Computed values

According to DFT-HSE06, RbTaP₂O₈ in C2/m, no. 12 has a calculated largest gap near EF of 5.084 eV and a calculated energy separation between the highest filled and lowest empty states of 5.084 eV. According to OFR2, Y_V[0] in scheelite-type YVO₄ in I4₁/a, no. 88 (24-atom cell) has a calculated largest gap near EF of 1.708 eV and a calculated energy separation between the highest filled and lowest empty states of 0.373 eV. When undoped YVO4 (zircon, I41/amd) is measured, the band gap is 3.8 eV (single crystal, optical absorption and reflectance). At the evGW0@r2SCAN level, Ti_Si in orthorhombic Cu₂ZnSiS₄ (1 in 4) shows a calculated largest gap near EF of 2.374 eV and a calculated energy separation between the highest filled and lowest empty states of 2.374 eV. When undoped Cu2ZnSiS4 (wurtz-stannite, Pmn21) is measured, the band gap is 2.97 eV (300 K, indirect). At the DFT-HSE06 level, Ca2CoTeO6 in P21/c shows a calculated largest gap near EF of 3.587 eV, a calculated energy separation between the highest filled and lowest empty states of 3.587 eV and a largest local spin magnetic moment μ_spin of 2.707 μ_B. When it is measured, the ordered moment is 2.37 μB (for Co, 2.2 K, neutron powder diffraction). At the DFT-HSE06 level, Mo_Sb in SnSb₂Te₄ in R-3m, no. 166 (1 in 8) shows a calculated largest gap near EF of 0.514 eV, a calculated energy separation between the highest filled and lowest empty states of 0.514 eV, a net spin magnetisation per cell of 3 μ_B and a largest local spin magnetic moment μ_spin of 2.502 μ_B. At the DD-RSH-CAM level, P_Al in chalcopyrite CuAlS₂ (1 in 8) shows a calculated largest gap near EF of 2.240 eV and a calculated energy separation between the highest filled and lowest empty states of 2.240 eV. Measurements on undoped CuAlS2 (chalcopyrite, I-42d) find a band gap of 3.5 eV (298 K). According to mTASK, Sr substituting for Ca in CaAg2Se2 in P-3m1 (1 in 6) has a calculated largest gap near EF of 1.894 eV and a calculated energy separation between the highest filled and lowest empty states of 1.894 eV. At the DFT-HSE06 level, ordered In₀.₆Ga₀.₄P in C2, no. 5 shows a calculated largest gap near EF of 1.819 eV and a calculated energy separation between the highest filled and lowest empty states of 1.819 eV. According to DFT-r2SCAN, CsFeMo₂O₈ in P-3, no. 147 (remark: not the ground state) has a calculated largest gap near EF of 2.007 eV and a calculated energy separation between the highest filled and lowest empty states of 2.007 eV. At the DFT-HSE06 level, As substituting for O (site 1 of 5) in CaGe2O5 in P-1 (1 in 20) shows a calculated largest gap near EF of 1.759 eV, a calculated energy separation between the highest filled and lowest empty states of 1.759 eV, a net spin magnetisation per cell of 1 μ_B and a largest local spin magnetic moment μ_spin of 0.367 μ_B. At the SOGGA11-X level, Cs2PdTeO6 in P-3m1 shows a calculated largest gap near EF of 5.833 eV and a calculated energy separation between the highest filled and lowest empty states of 5.833 eV. According to HISS, Ag substituting for Mg in Mg2C3 in C2/m (1 in 24) (remark: doubtful: the cell isn't fully relaxed) has a calculated largest gap near EF of 1.563 eV, a calculated energy separation between the highest filled and lowest empty states of 0.554 eV, a net spin magnetisation per cell of 1 μ_B and a largest local spin magnetic moment μ_spin of 0.116 μ_B. According to N12-SX, Hf_Ba (4-fold site) in palmierite-type Ba₃Nb₂O₈ in R-3m, no. 166 (1 in 6) has a calculated largest gap near EF of 3.667 eV, a calculated energy separation between the highest filled and lowest empty states of 0.621 eV, a net spin magnetisation per cell of 2 μ_B and a largest local spin magnetic moment μ_spin of 1.318 μ_B. At the DFT (LDA) level, Se_P (next to 1 Al and 3 In) in ordered In₀.₂₅Al₀.₇₅P₀.₅As₀.₅ in P3m1, no. 156 (1 in 18) (remark: doubtful: the moment doesn't fit the electron count, so bands are partly filled on this k-mesh) shows a calculated largest gap near EF of 1.370 eV and a calculated energy separation between the highest filled and lowest empty states of 0.000 eV. According to DFT-HSE06, V_I[0] (next to 3 Sr) in a sheet of Sr₂CaI₆ (45-atom cell) has a calculated largest gap near EF of 3.298 eV, a calculated energy separation between the highest filled and lowest empty states of 1.484 eV, a net spin magnetisation per cell of 1 μ_B and a largest local spin magnetic moment μ_spin of 0.068 μ_B. At the DFT-HSE06 level, In_Mg in rock-salt MgSe (1 in 27) shows a calculated largest gap near EF of 1.826 eV and a calculated energy separation between the highest filled and lowest empty states of 0.000 eV. In experiments on undoped MgSe (zinc blende, F-43m), the band gap is 4.05 eV (300 K).